When AlAs (F-43m) is measured, the thermal conductivity is 84 W/(m K) (sphalerite, 300 K). DFT-PBEsol gives aluminum arsenide a mean phonon thermal conductivity κph at a temperature of 300 K of 73.57 W m-1 K-1 and an average κL at 300 K (isotopically pure) of 73.57 W m-1 K-1.
Experiment gives Sn (I41/amd) a thermal conductivity of 66.6 W/(m K) (300 K, high-purity). DFT-r2SCAN gives alpha-tin [Fd-3m, No. 227] a mean phonon thermal conductivity κph at a temperature of 300 K of 23.41 W m-1 K-1 and an average κL at 300 K (isotopically pure) of 24.81 W m-1 K-1.
DFT-r2SCAN gives K2Zn2PAs [P-6m2, No. 187] (remark: doubtful: two programs disagree under PBEsol) a mean phonon thermal conductivity κph at a temperature of 300 K of 4.126 W m-1 K-1, a 300 K lattice thermal conductivity (LTC) transverse to the c axis of 5.585 W m-1 K-1 and an average κL at 300 K (isotopically pure) of 4.236 W m-1 K-1.
DFT-r2SCAN predicts that rock-salt magnesium selenide (6 GPa) has a mean phonon thermal conductivity κph at a temperature of 300 K of 20.83 W m-1 K-1 and an average κL at 300 K (isotopically pure) of 21.91 W m-1 K-1.
Experiment gives CuBiS2 (Pnma) at ambient pressure a thermal conductivity of 0.5 W/(m K) (300 K). PET-MAD-S 1.6 (machine-learned potential) gives CuBiS2 (copper bismuth sulfide) [Pnma, No. 62] (3 GPa) a mean phonon thermal conductivity κph at a temperature of 300 K of 2.758 W m-1 K-1 and an average κL at 300 K (isotopically pure) of 2.764 W m-1 K-1.
PET-MAD-S 1.6 (machine-learned potential) gives Ba4HfSnO8 (barium hafnium tin oxide) [Cmmm, No. 65] a mean phonon thermal conductivity κph at a temperature of 300 K of 4.886 W m-1 K-1 and an average κL at 300 K (isotopically pure) of 4.904 W m-1 K-1.
PET-OMAD-S (machine-learned potential) gives MgZn2S2Te [Imm2, No. 44] (-1.6% [100] uniaxial strain) a mean phonon thermal conductivity κph at a temperature of 300 K of 8.585 W m-1 K-1 and an average κL at 300 K (isotopically pure) of 8.928 W m-1 K-1.
PET-OMAD-S (machine-learned potential) predicts that lanthanum(III) selenide [P21/m, No. 11] has a mean phonon thermal conductivity κph at a temperature of 300 K of 1.329 W m-1 K-1 and an average κL at 300 K (isotopically pure) of 1.333 W m-1 K-1.
DFT-PBEsol predicts that Sn3Si (tin silicide) [P-4m2, No. 115] (remark: metallic, and in good metals electrons carry most of the heat; the lattice part leaves out scattering by electrons, so may be too high) has a mean phonon thermal conductivity κph at a temperature of 300 K of 15.46 W m-1 K-1, a 300 K lattice thermal conductivity (LTC) transverse to the c axis of 16.32 W m-1 K-1, a κL,c(300 K) of 13.75 W m-1 K-1 and an average κL at 300 K (isotopically pure) of 16.34 W m-1 K-1.
PET-OMat-S+D3(BJ) (machine-learned potential) predicts that Zn2SnGeN4 [I-4, No. 82] (+0.5% [001] uniaxial strain) has a mean phonon thermal conductivity κph at a temperature of 300 K of 41.63 W m-1 K-1, a 300 K lattice thermal conductivity (LTC) transverse to the c axis of 41.11 W m-1 K-1, a κL,c(300 K) of 42.65 W m-1 K-1 and an average κL at 300 K (isotopically pure) of 45.28 W m-1 K-1.
DFT-PBEsol gives HfZrO4 [P-4m2] (at 10 GPa) (remark: doubtful: two programs disagree under PBEsol) a mean phonon thermal conductivity κph at a temperature of 300 K of 8.292 W m-1 K-1, a 300 K lattice thermal conductivity (LTC) transverse to the c axis of 9.150 W m-1 K-1 and an average κL at 300 K (isotopically pure) of 8.316 W m-1 K-1.
PET-MAD-S 1.6 (machine-learned potential) predicts that α-sodium aluminate has a mean phonon thermal conductivity κph at a temperature of 300 K of 21.49 W m-1 K-1, a 300 K lattice thermal conductivity (LTC) transverse to the c axis of 25.92 W m-1 K-1, a κL,c(300 K) of 12.64 W m-1 K-1 and an average κL at 300 K (isotopically pure) of 21.51 W m-1 K-1.
PET-OMAD-S+D3(BJ) (machine-learned potential) predicts that magnesium bromide [P63mc, No. 186] has a mean phonon thermal conductivity κph at a temperature of 300 K of 4.601 W m-1 K-1, a 300 K lattice thermal conductivity (LTC) transverse to the c axis of 6.401 W m-1 K-1, a κL,c(300 K) of 0.999 W m-1 K-1 and an average κL at 300 K (isotopically pure) of 4.668 W m-1 K-1.
DFT-r2SCAN gives MgZn3O4 [P-43m] a mean phonon thermal conductivity κph at a temperature of 300 K of 33.67 W m-1 K-1 and an average κL at 300 K (isotopically pure) of 36.54 W m-1 K-1.
Measurements on unstrained GaN (P63mc) find a thermal conductivity of 2 W/(cm K) (approximate). PET-OMat-S (machine-learned potential) predicts that β-gallium nitride (+3% biaxial strain parallel to (110)) has a mean phonon thermal conductivity κph at a temperature of 300 K of 116.9 W m-1 K-1 and an average κL at 300 K (isotopically pure) of 149.9 W m-1 K-1.
DFT-r2SCAN gives Mg2Hg2ZnTe5 [R3m] (remark: doubtful) a mean phonon thermal conductivity κph at a temperature of 300 K of 1.634 W m-1 K-1, a 300 K lattice thermal conductivity (LTC) transverse to the c axis of 1.969 W m-1 K-1, a κL,c(300 K) of 0.965 W m-1 K-1 and an average κL at 300 K (isotopically pure) of 1.651 W m-1 K-1.